First-principles data

PBE predicts that LiMgPdHg [F-43m] (remark: without LO-TO splitting) has a maximum zone-center phonon frequency (no LO-TO splitting) of 329 cm-1.
LDA predicts that D022 Al₃Nb (+2.25% equibiaxial strain in (001)) (remark: without LO-TO splitting) has a maximum zone-center phonon frequency (no LO-TO splitting) of 330 cm-1.
SevenNet-0 (machine-learned potential) predicts that RuTiCa₂O₆ [Fm3̄m, no. 225] (remark: without LO-TO splitting) has a maximum zone-center phonon frequency (no LO-TO splitting) of 824 cm-1.
GFN1-xTB (tight binding) gives GaAlP2 [R3m] (remark: without LO-TO splitting) a maximum zone-center phonon frequency (no LO-TO splitting) of 371 cm-1.
PBEsol gives PbMgO₂ [P4/nmm, no. 129] (uniaxially strained by +1.6% along [001]) (remark: without LO-TO splitting) a maximum zone-center phonon frequency (no LO-TO splitting) of 645 cm-1.
PBEsol gives AgHF₂ [R3̄m, no. 166] (at a pressure of 8 GPa) (remark: without LO-TO splitting) a maximum zone-center phonon frequency (no LO-TO splitting) of 2014 cm-1.
r2SCAN+D4 predicts that ordered AlP₀.₅As₀.₅ [R3m, no. 160] (remark: without LO-TO splitting) has a maximum zone-center phonon frequency (no LO-TO splitting) of 427 cm-1.
PBE predicts that VN [P6₃/mmc, no. 194] (remark: without LO-TO splitting) has a maximum zone-center phonon frequency (no LO-TO splitting) of 695 cm-1.
PBEsol predicts that GeC [P3m1, no. 156] (remark: without LO-TO splitting) has a maximum zone-center phonon frequency (no LO-TO splitting) of 769 cm-1.
Measurements on CdTe (F-43m) find a highest zone-centre phonon of 141 cm⁻¹ (Raman scattering). AM05 predicts that zinc blende CdTe [F4̄3m, no. 216] (remark: without LO-TO splitting) has a maximum zone-center phonon frequency (no LO-TO splitting) of 137 cm-1.
GFN1-xTB (tight binding) gives ordered W₀.₅Mo₀.₅SSe [P3m1, no. 156] (-1.2% equibiaxial strain in (0001)) (remark: without LO-TO splitting) a maximum zone-center phonon frequency (no LO-TO splitting) of 426 cm-1.
r2SCAN predicts that ordered Ta₀.₅Nb₀.₅As [Imm2, no. 44] (+0.5% equibiaxial strain in (001)) (remark: without LO-TO splitting) has a maximum zone-center phonon frequency (no LO-TO splitting) of 263 cm-1.